Within PBE+D3(BJ), Zr2S2TeSe (P3m1) is found to have a theoretical E$_g$ of 0.00 eV.
Within revPBE, ordered In$_{0.5}$Al$_{0.5}$N (P3m1, No. 156) (-0.5% isotropic strain within the (0001) plane) is found to have a theoretical E$_g$ (direct) of 0.872 eV. As measured, In0.5Al0.5N (alloy, wurtzite, P63mc) has an optical gap of 2.56 eV (film, sputtered on sapphire, degenerate n-type 10^20-10^21 cm-3, Burstein-Moss shifted).
Within r²SCAN, ZrWC$_2$ (Pmm2, No. 25) is found to have a unit cell dimension a of 2.870 angstrom, a unit-cell parameter b of 3.071 angstrom, a c-axis lattice parameter of 5.394 angstrom, a mass density of 10.45 g/cm^3, a mean nearest-neighbor separation of 2.223 angstrom and a minimum first-shell coordination distance d$_{min}$ of Zr of 2.334 angstrom.
Pb$_5$HgS$_3$Te$_3$ (P3m1, No. 156) was studied in PET-MAD-S 1.6 (machine-learned potential) (remark: without LO-TO splitting), where its ω$_{max}$(Γ) equals 249 1/cm.
rock-salt NaCl (Fm-3m) was studied in MS2 (remark: without LO-TO splitting), where its ω$_{max}$(Γ) equals 174 1/cm. In the lab, NaCl (Fm-3m) shows a highest zone-centre phonon of 164 cm⁻¹ (film, far-infrared transmission).
Within GGA-PBE, Li2AuSb (F-43m) (on the lattice of Li2AgSb) is found to have a theoretical E$_g$ of 0.00 eV.
Within optB88-vdW, Al2SiO5 (Cmcm) (remark: doubtful: it includes the strain energy of another functional's geometry) is found to have a ΔH$_f$ of -3.07 eV/atom. Measurements on Al2SiO5 (phase not stated) find a formation enthalpy of -2590.3 kJ/mol (298 K).
A 2D slab of CrFeBr$_6$ (-0.8% in-plane biaxial strain) was studied in GGA-PBEsol (remark: not the ground state), where its maximum local spin moment equals 3.754 μ_B, its strain energy per atom equals 0.665 meV atom⁻¹ and its mean in-plane 2D stress (positive = tensile) equals -0.278 N/m.
KTlTeCl$_6$ (P4$_2$/mmc, No. 131) was studied in DFT-LDA, where its ΔH$_f$ equals -1.19 eV/atom.
face-centered cubic palladium was studied in GGA-PBE, where its V/N equals 15.3 Å^3/atom. Measurements on it find a volume of 14.71 Å³/atom (diffraction).
ordered Hg$_{0.4}$Zn$_{0.6}$S$_{0.4}$Se$_{0.6}$ (R3m, No. 160) was studied in Stillinger-Weber (force field), where its lowest zone-centre optic mode frequency (negative when imaginary) equals 35.74 1/cm.
Within GGA-PBE, ordered Sn$_{0.5}$Si$_{1.5}$GeC (Pm, No. 6) is found to have an electronic DOS in a window of about ±0.2 eV centered on the Fermi energy of 0.056 states/eV per atom.
Li2MgPb (P63/mmc) (-1.2% biaxial strain in the (10-10) plane) was studied in r²SCAN, where its V/N equals 22.3 Å^3/atom. In experiments on unstrained Li2MgPb (Fm-3m), the volume is 19.49 Å³/atom (diffraction).
Within optB88-vdW, SnTe5 (Cmcm) (remark: doubtful: it includes the strain energy of another functional's geometry) is found to have a ΔH$_f$ of 0.07 eV/atom.
Within GGA-PBEsol, fcc rhenium is found to have an elastic tensor component C$_{44}$ of 231.7 GPa, a ν$_H$ of 0.286, an aggregate compressional wave velocity V$_P$ of 5.546 km s⁻¹, a polycrystalline transverse sound velocity of 3.034 km s⁻¹ and a Debye temperature derived from elastic moduli of 412.1 K. Experiment gives Re (P63/mmc) a longitudinal speed of sound of 5.36 km/s (298 K), a transverse speed of sound of 2.89 km/s (ultrasonic) and a Debye temperature of 430 K (compiled low-temperature limit). Experiment gives Re (hcp, P63/mmc) a Poisson's ratio of 0.26.
Within MACE-MPA-0 (machine-learned potential), NbCr2Si6 (C222) is found to have a compression modulus of 209 GPa.
rock-salt TaC (Fm-3m) was studied in PET-OMat-S (machine-learned potential), where its compression modulus equals 323 GPa. When TaC (Fm-3m) is measured, the bulk modulus is 330 GPa (298 K, isothermal).
Within rev-vdW-DF2, CdSiAsCl (P3m1, No. 156) (cell parameters taken from CdSiPCl) is found to have an electronic DOS in a window of about ±0.2 eV centered on the Fermi energy of 0.330 states/eV per atom.
A 2D slab of W$_2$MoSe$_6$ (cell parameters taken from W$_2$MoS$_6$) was studied in SCAN (remark: doubtful: the result may have an error that comes from the set-up or the analysis), where its theoretical E$_g$ (direct) equals 1.887 eV.
Within r²SCAN, Ir$_5$B$_4$ (P6$_3$/mmc, No. 194) (+3% isotropic strain within the (0001) plane) is found to have an electronic DOS in a window of about ±0.4 eV centered on the Fermi energy of 0.380 states/eV per atom.
ordered Sn$_{0.5}$Ge$_{0.5}$ (Imm2, No. 44) was studied in revTPSS, where its electronic DOS in a window of about ±0.2 eV centered on the Fermi energy equals 0.051 states/eV per atom.
Within DFT-LDA, tin(IV) fluoride (SnF$_4$) (I4/mmm, No. 139) is found to have an effective mass of electrons of 0.54 m0.
Ga$_2$AlSb$_3$ (P3m1, No. 156) (+2% isotropic strain within the (10$\bar{1}$0) plane) was studied in HSEsol, where its theoretical E$_g$ (direct) equals 0.668 eV.
beta-NaFeO2-type zinc germanium nitride (+3% equibiaxial strain in (001), other strain components zero) was studied in revPBE, where its harmonic average of the effective mass of holes over crystal directions equals 0.380 m0.
ordered Mg$_{0.5}$Cd$_{0.5}$ScV (Cmmm, No. 65) (+1.6% isotropic strain within the (001) plane) was studied in GGA-PBEsol, where its V/N equals 18.9 Å^3/atom.
Within GGA-PBE, ordered Sn$_{1.5}$Ge$_{1.5}$N$_4$ (R3, No. 146) is found to have a theoretical E$_g$ (direct) of 0.492 eV.
Ba$_2$TiSnO$_6$ (P4/mmm, No. 123) was studied in r²SCAN, where its V/N equals 13.5 Å^3/atom.
Within GGA-PBE, ordered Mg$_{0.75}$Hg$_{0.25}$O (Cmmm, No. 65) is found to have a G$_{VRH}$ of 55.53 GPa and a VRH-averaged elastic modulus E of 147.0 GPa.
fcc Ir (Fm-3m) was studied in GFN1-xTB (tight binding), where its compression modulus equals 214 GPa. As measured, it has a bulk modulus of 355 GPa (fcc).
Within GGA-PBE, a 2D slab of HfSSe is found to have a harmonic average of the effective mass of holes over crystal directions of 0.210 m0.
MnNbP$_2$ (P$\bar{3}$m1, No. 164) was studied in GGA-PBE, where its net spin moment equals 0.49 μB per atom.
Within AM05, Li$_4$HfCO$_6$ (C2, No. 5) (external pressure of 16 GPa) is found to have a V/N of 9.0 Å^3/atom.